According to DFT (r2SCAN), V2Cr2AlC3 MAX phase has a mean atomic volume of 10 Å³/atom.
At the r²SCAN+U level, cubic double perovskite Ba2MgWO6 shows a mean atomic volume of 13 Å³/atom. In the lab, Ba2MgWO6 (Fm-3m) shows a volume of 13.32 Å³/atom (diffraction).
At the DFT-PBE level, double perovskite Cs2KInF6 shows a mean atomic volume of 21 Å³/atom.
According to hybrid DFT (HSE06), trigonal B2 P1 S1 (space group #164) has a mean atomic volume of 14 Å³/atom.
According to DFT (r2SCAN), NbMoN2 (space group P63/mmc) has a mean atomic volume of 10 Å³/atom.
According to optB86b-vdW, triclinic Au1 Br1 I1 (space group #2) has a mean atomic volume of 32 Å³/atom.
At the hybrid DFT (HSE06) level, Ba2ZnF6 (space group Fm-3m) shows a mean atomic volume of 15 Å³/atom.
At the DFT (r2SCAN) level, monoclinic Cr1 N6 P2 Ti1 (space group #15) shows a mean atomic volume of 10 Å³/atom.
According to r²SCAN+rVV10, orthorhombic Al1 In1 N2 (space group #26) has a mean atomic volume of 13 Å³/atom.
According to r²SCAN+rVV10, trigonal B2 P1 S3 W1 (space group #164) has a mean atomic volume of 15 Å³/atom.
According to r²SCAN+rVV10, SrI2 (space group R-3) has a mean atomic volume of 52 Å³/atom. Experiment gives SrI2 (Pbca) a volume of 41.45 Å³/atom (diffraction).
According to DFT-PBE, double perovskite Ba2YOsO6 has a mean atomic volume of 15 Å³/atom.